DFT results

## intermetallic TaNb2Mo2W6 [Cm], (100)-plane biaxial strain: -3%
DFT-PBEsol results
V/N: 15.5 Å³/atom

## Ga4Al4Sb5As3 [P3m1]
DFT-r2SCAN results
V/N: 26.7 Å³/atom

## TeAs2 [P-3m1], at 0.5 GPa
PET-MAD-S 1.6+D3(BJ) (machine-learned potential) results
V/N: 25.1 Å³/atom

## zirconium titanium silicide ZrTiSi [P-62m]
rev-vdW-DF2 results
V/N: 17.5 Å³/atom

## tantalum selenide Ta2Se [P4/nmm], (001)-plane biaxial strain: -2%
r²SCAN+D3(BJ) results
V/N: 18.3 Å³/atom
experiment: unstrained Ta2Se (P4/nmm): volume 18.67 Å³/atom (diffraction)

## lanthanum lithium antimonide La3Li3Sb4 [I-43d]
PET-OMat-S (machine-learned potential) results
V/N: 25.3 Å³/atom

## Al4GeSb2Se [I-42m]
DFT-PBEsol results
V/N: 26.4 Å³/atom

## Cd3MnS3Se [Amm2]
DFT-r2SCAN results
V/N: 25.4 Å³/atom

## intermetallic BaZnIn [P6_3/mmc]
PET-OMAD-S (machine-learned potential) results
V/N: 29.4 Å³/atom

## gold indium bismuth selenide AuIn2BiSe2 [I-4m2]
r²SCAN+SOC results
V/N: 31.0 Å³/atom

## strontium platinum lead germanide SrPt2PbGe [P4/nmm]
PET-OMAD-S (machine-learned potential) results
V/N: 21.7 Å³/atom

## intermetallic MoPt5Cu4 [P4/mmm]
DFT-PBEsol results
V/N: 13.6 Å³/atom

## copper molybdenum fluoride CuMoF6 [R-3]
DFT-r2SCAN results
V/N: 12.7 Å³/atom

## Ga2AlP3 [Cm], at 1 GPa
GFN1-xTB (tight binding) results
V/N: 21.8 Å³/atom

## Rb5AgO2Se [P4/mmm]
r²SCAN-L results
V/N: 32.3 Å³/atom

## K2SnSeTe [P21/m]
PET-OMAD-S (machine-learned potential) results
V/N: 38.3 Å³/atom

## KAuC2N2 [R-3m]
DFT-HSE06 results
remark: doubtful: two programs disagree under PBEsol
V/N: 24.8 Å³/atom
experiment: KAuC2N2 (R-3): volume 22.41 Å³/atom (diffraction)

## tin arsenide Sn3As4 [P-43m], under an applied pressure of 3 GPa
DFT-PBEsol results
V/N: 25.5 Å³/atom

## Pb5S2SeTe2 [I4mm], +1.6% biaxial strain in the (110) plane
DFT-PBEsol results
V/N: 30.6 Å³/atom

## Sc2OS2 [P4/nmm], +1.2% biaxial strain in the (001) plane
DFT-PBEsol results
V/N: 17.0 Å³/atom

## intermetallic Ta7Ir [Im-3m]
DFT-r2SCAN results
V/N: 17.3 Å³/atom

## Ti2W2Cu3 [P3m1]
DFT-r2SCAN results
V/N: 14.0 Å³/atom

## D022 VNi3 [I4/mmm]
DFT-PBEsol results
V/N: 10.8 Å³/atom
experiment: volume 11.31 Å³/atom (diffraction)

## scandium indium nitride Sc4In3N7 [I4/mmm], under an applied pressure of 12 GPa
mBEEF results
V/N: 11.4 Å³/atom

## platinum silicide Pt2Si3 [P6_3/mmc], +1% uniaxial deformation along [11-20]
LAK results
V/N: 16.1 Å³/atom

## uranium molybdenum carbide UMo4C4 [I4/m]
DFT-PBEsol results
V/N: 11.9 Å³/atom

## intermetallic Hf2CrMn3 [R-3m], (10-10)-plane biaxial strain: +1.2%
DFT-PBEsol results
V/N: 14.0 Å³/atom

## intermetallic FeCoAl2 [P4/mmm]
DFT-r2SCAN results
remark: doubtful
V/N: 11.6 Å³/atom

## K3AsP2 [C2/c]
DFT (LDA) results
V/N: 30.1 Å³/atom

## lead cadmium sulfide PbCdS2 [P3m1], under an applied pressure of 0.5 GPa
DFT-r2SCAN results
V/N: 29.6 Å³/atom

## intermetallic CoNiIn6 [P4/mmm]
DFT-PBEsol results
V/N: 20.0 Å³/atom

## La3Au3Sb2AsH3 [R3]
DFT-PBEsol results
V/N: 19.4 Å³/atom